Compound & Symmetry & Case & Method & Result & lab value \\
\hline
TlSbP$_2$S$_6$ & P2$_1$ & - & M05 & calculated band gap 3.76 eV & band gap 2.34 eV (powder, diffuse reflectance) \\
USb2 & Pa-3 & - & DFT (LDA) & magnetic moment 0.67 μB/atom & - \\
Hf$_2$GaC & R3m & - & DFT (r2SCAN) & density of states within about 0.2 eV of the Fermi level 0.240 states/eV per atom; mean Fermi velocity 6.428 10⁵ m/s; shear modulus (Hill average) 105.0 GPa; Young's modulus (Hill average) 254.0 GPa; elastic constant C11 309.7 GPa; elastic constant C12 74.86 GPa & - \\
C4H12Sb10S8 & P-1 & at 2 GPa & DFT (LDA) & electron effective mass 0.66 m_e & - \\